Compound & Symmetry & Functional & Remark & Result & experiment \\
\hline
CaMg2 & P63/mmc & PET-OMATPES (a learned potential that was trained on r2SCAN), at its own relaxed structure and not DFT's & - & energy of formation -0.1 eV per atom & formation enthalpy = -39.4 kJ/mol (by acid solution calorimetry) \\
Fe$_4$O$_5$ & Cmcm & PBE+U & - & isotropic shear modulus 47.5 GPa; isotropic Young's modulus 130 GPa; isotropic Poisson's ratio 0.366; elastic constant C11 305 GPa; elastic constant C12 110 GPa; elastic constant C13 103 GPa & - \\
LiMnPO$_4$ & Pnma & HSEsol & - & volume 10 Å³ per atom & volume = 10.81 Å³/atom (diffraction) \\
Pb$_4$(BO$_3$)$_2$(SO$_4$) & P2$_1$/c & rev-vdW-DF2 & - & energy of formation -1.8 eV per atom & - \\
magnetite (Fe3O4) & Fd-3m & rVV10 & - & longitudinal speed of sound 6.83 km/s; transverse speed of sound 3.21 km/s; Debye temperature 489 K & longitudinal speed of sound = 7410 m/s (magnetite), transverse speed of sound = 3407 m/s (magnetite, inverse spinel, single crystal, isotropic aggregate average from single-crystal constants, GHz ultrasonic interferometry), Debye temperature = 334 K (300 to 800 K, effective value for Fe on tetrahedral A site only, from recoil-free fraction, Mössbauer line areas) \\
CuAl$_2$O$_4$ spinel & - & r2SCAN+rVV10 & - & volume 9 Å³ per atom & volume = 9.40 Å³/atom (diffraction) \\
CsCl-type TlBr & Pm-3m & PBE0 & without LO-TO splitting & top optical phonon 23 cm⁻¹ & zone-centre TO phonon = 43 cm⁻¹ (table mostly at 300 K) \\
rocksalt SnTe & - & BLYP & - & energy of formation -0.3 eV per atom & formation enthalpy = -61.1 kJ/mol (cubic) \\
cubic CsPbCl$_3$ & Pm-3m & B3LYP & - & theoretical least direct gap 3.47 eV & - \\
EuZnGeS$_4$ & Fddd & HSEsol & - & net moment 0.5 μB per atom & - \\
nine-layer rhombohedral BaRuO$_3$ & - & LDA & - & volume 13 Å³ per atom & volume = 13.78 Å³/atom (diffraction) \\
LaB$_4$ & P4/mbm & LAK & - & volume 11 Å³ per atom & volume = 11.21 Å³/atom (diffraction) \\
SrFe$_2$As$_2$ & I4/mmm & PBEsol & - & energy of formation -0.6 eV per atom & - \\
rocksalt PbTe & Fm-3m & optB88-vdW & without LO-TO splitting & top optical phonon 32 cm⁻¹ & highest zone-centre phonon = 31.7 cm⁻¹ (a transverse optical mode, at 300 K) \\
IrSe$_2$ & Pnma & PBE & - & energy of formation -0.3 eV per atom & - \\
Li$_2$B$_4$O$_7$ & I4$_1$cd & r2SCAN+rVV10 & - & elastic constant C33 51.0 GPa; elastic constant C44 58.3 GPa; elastic constant C66 56.9 GPa & C33 = 54.7 GPa (single crystal, 298 K, plate resonance), C44 = 58.5 GPa (tetragonal (4mm), single crystal), C66 = 47.4 GPa \\